When Ti$_3$In (No. 123) is calculated with DFT-r2SCAN, the DOS near E$_F$ (about ±0.2 eV) is 1.310 states/eV per atom and the average v$_F$ is 2.419 10⁵ m/s.

We ran HSE06+D3(BJ) on InS (C2/m) and found that its minimum optical phonon frequency ω$_{min}$ at the Γ point (imaginary modes negative) is 46.98 cm-1.

We ran DD-RSH-CAM on InAlSb2 (P-4m2) (-0.8% biaxial strain in the (001) plane) and found that its calculated band gap E$_g$ is 1.12 eV.

When V$_4$WRu (No. 65) is calculated with DFT (LDA) (remark: doubtful: it includes the strain energy of another functional's geometry), the formation energy from the elements is -0.20 eV per atom.

When hexagonal WSi2 (P6222) is calculated with PET-OMAD-S (machine-learned potential), the elastic modulus C$_{44}$ is 126.7 GPa, the Poisson's ratio from the Hill-averaged bulk and shear moduli is 0.239, the speed of sound (longitudinal, polycrystalline) is 6.306 km s⁻¹, the isotropic aggregate V$_S$ is 3.693 km s⁻¹ and the elastic Debye temperature θ$_D$ is 514.2 K. Experimentally, WSi2 (I4/mmm) has a Poisson's ratio of 0.14 and a Debye temperature of 625 K (single crystal, from elastic constants, from pulse-echo elastic constants at room temperature).

We ran DFT (LDA) on Ti3MoCN3 (R3m, No. 160) (remark: doubtful: it includes the strain energy of another functional's geometry) and found that its formation energy from the elements is -1.58 eV per atom.

When KRb3Pt2H4 (P-4m2) (-0.8% strain applied along the [100] axis) is calculated with DFT-PBEsol, the total (electronic + ionic) dielectric constant is 7.2.

We ran PET-OMAD-S (machine-learned potential) on YAu$_3$P (No. 107) and found that its minimum optical phonon frequency ω$_{min}$ at the Γ point (imaginary modes negative) is 56.18 cm-1.

We ran DFT-PBEsol on AgMgSn (I4mm) and found that its compression modulus is 62 GPa.

When SrPt$_2$B$_2$C (No. 139) is calculated with DFT-r2SCAN, the basal-plane ρ$_e$-ph at 300 K is 17.26 micro-ohm cm, the ρ$_c$ (phonon-limited, 300 K) is 13.83 micro-ohm cm, the λ$_{ep}$ is 0.237 and the electron mean free path (EMFP) at 300 K is 19.22 nm.

We ran HISS on Zn$_4$SiGeO$_8$ (No. 216) and found that its calculated band gap E$_g$ is 5.09 eV.

We ran DFT-PBEsol on FePd$_5$ (No. 189) and found that its minimum optical phonon frequency ω$_{min}$ at the Γ point (imaginary modes negative) is 109.4 cm-1.